Simulation summary

We ran PBEsol on InGaNSb (No. 160) ((0001)-plane biaxial strain: +1.6%) (remark: doubtful) and found that its mean magnitude of the group velocity on the Fermi surface is 4.044 10⁵ m/s and its total energy per atom referenced to zero strain is 3.998 meV/atom.
We ran PBEsol on β-FeB and found that its formation energy from the elements is -0.43 eV atom⁻¹. Experimentally, FeB (Pnma) has a formation enthalpy of -0.363 eV/atom (approximate value).
When MgY2S4 (No. 187) (lattice fixed to that of MgY2Se4) is calculated with HSE06, the theoretical band gap is 2.89 eV. Experiment gives unstrained MgY2S4 (phase not stated) a band gap of 2.38 eV (monoclinic).
We ran PBE on SrCaSn2O6 (No. 123) and found that its electron band mass is 0.19 m_e.
When Sn3Ge5 (No. 156) ((0001)-plane biaxial strain: +0.5%) is calculated with PBEsol, the theoretical band gap is 0.00 eV.
When Si-XII ((0001)-plane biaxial strain: +1%) is calculated with PET-MAD-S 1.6 (machine-learned potential), the average volume per atom is 18.4 A^3/atom. Measurements on unstrained Si (Fd-3m) find a volume of 20.02 Å³/atom (300 K, diffraction).
We ran PBEsol on SiO2 (P3221) (at 9 GPa) and found that its density is 3.081 g/cm^3, its avg. NN distance r_NN is 1.612 Å and its minimum distance from Si to any other atom is 1.612 Å. In the lab, SiO2 (α-quartz (low quartz), P3121) at ambient pressure shows a density of 2.65 g/cm³.
When Mg3ZnO4 (No. 12) ((001)-plane biaxial strain: -3.6%) is calculated with PBE, the theoretical band gap is 3.65 eV.
We ran PBE on GaAlP2 (No. 8) and found that its minimum first-shell distance around Ga is 2.382 Å and its largest Ga–ligand distance in the first coordination shell is 2.395 Å.
When a two-dimensional crystal of TlI is calculated with SevenNet-0 (machine-learned potential), the softest optical mode frequency at q = 0 (negative if unstable) is 18.57 cm^-1.
When Al8As7Sb (Pm) (-2.4% uniaxial strain along [010]) is calculated with r2SCAN, the electron band mass is 0.31 m_e.
When B32 NaIn is calculated with PBE, the density is 4.458 g/cm^3, the avg. NN distance r_NN is 3.218 Å, the lattice parameter along the a axis is 7.433 Å and the minimum distance from In to any other atom is 3.218 Å. Experiment gives it a density of 4.7 g/cm³ (B32) and a = 7.3 Å (NaTl type).
When a two-dimensional crystal of GaS is calculated with MS2, the ionization potential (IP) is 6.47 eV.
We ran PBE on RhCu (No. 187) and found that its formation energy from the elements is 0.09 eV atom⁻¹.
We ran PBE+U on FeZn3O4 (Pmn21) and found that its formation energy from the elements is -1.69 eV atom⁻¹.
When CaMgHfGe2 (No. 65) ((001)-plane biaxial strain: +1%) is calculated with PBEsol, the average volume per atom is 20.5 A^3/atom.
We ran PBE0 on InF3 (No. 221) (lattice fixed to that of ScF3) and found that its theoretical minimum direct energy gap is 8.177 eV. When unstrained InF3 (R-3c) is measured, the band gap is 8.2 eV.
We ran r2SCAN+D3(BJ) on hcp Ag ((11-20)-plane biaxial strain: -1.5%) and found that its density of electronic states g(E) within roughly 0.2 eV on either side of the Fermi level is 0.272 states/eV per atom and its mean magnitude of the group velocity on the Fermi surface is 13.75 10⁵ m/s.
We ran TPSS on MgZnNF (No. 187) ((0001)-plane biaxial strain: -2%) and found that its theoretical band gap is 0.00 eV.
When Fe3Co2Ni7 (No. 47) is calculated with rSCAN (remark: doubtful: it includes the strain energy of another functional's geometry), the formation energy from the elements is -0.11 eV atom⁻¹.
We ran PBE+D3(BJ) on AgAlO2 (No. 107) (at a pressure of 8 GPa) and found that its average volume per atom is 12.9 A^3/atom. Experiment gives AgAlO2 (P63/mmc) at ambient pressure a volume of 11.09 Å³/atom (diffraction).
We ran GFN1-xTB (tight binding) on SnSi5Ge6 (No. 115) (under +3.38% shear between [110] and [001]) and found that its total energy per atom referenced to zero strain is 3.458 meV/atom and its shear stress is 1.379 GPa.
When PbZrO2Se (No. 123) (at a pressure of 7.5 GPa) is calculated with PBEsol, the lattice parameter along the a axis is 4.083 Å, the c-axis lattice parameter is 5.243 Å, the density is 7.779 g/cm^3, the avg. NN distance r_NN is 2.326 Å, the minimum first-shell distance around Se is 2.621 Å and the largest Se–ligand distance in the first coordination shell is 2.887 Å.
When alpha′-CoFe ((001)-plane biaxial strain: -2.4%) is calculated with MEAM (force field) (remark: without LO-TO splitting), the highest-frequency Γ mode without LO–TO splitting is 297 cm^-1.